Computed values

Compound  Symmetry  System  Theory  Remark  Formation enthalpy [eV/atom]  experiment
TaNb3As2N2  Pmm2  -  PBEsol  -  -0.7  -
NiCo2S4  Fd-3m  -  PET-OMat-S (machine-learned potential)  -  -0.5  -
trigonal SiGe  P3m1, no. 156  -  LDA  -  0.0  -
orthorhombic AlGaTlP3  Imm2, no. 44  -  PET-MAD-S 1.6 (machine-learned potential)  -  -0.3  -
orthorhombic CrV3O8  Immm, no. 71  -  r2SCAN  doubtful: it includes the strain energy of another functional's geometry  -2.6  -
cubic TiPtLa2S6  Fm-3m, no. 225  -  PBEsol  -  -1.3  -
Bi2SbTe3  P3m1  -  PBE+rVV10L  -  -0.2  -
rutile HfO2  P42/mnm  -  PBE  -  -3.5  HfO2 (monoclinic, P21/c): formation enthalpy = -1140 kJ/mol, or -3.93 eV/atom (298 K)
rhombohedral perovskite AlBiO3  -  -  r2SCAN  -  -2.3  -
In2GaAs3  Cm  Cm order  PBE  -  -0.3  -
δ-MoN  P63mc  -  r2SCAN+D3(BJ)  -  -0.6  MoN (phase not stated): formation enthalpy = -70 kJ/mol
hexagonal CuAu  P-6m2, no. 187  -  MS2  doubtful: it includes the strain energy of another functional's geometry  0.1  CuAu (P4/mmm): formation enthalpy = -18 kJ/mol (320 K)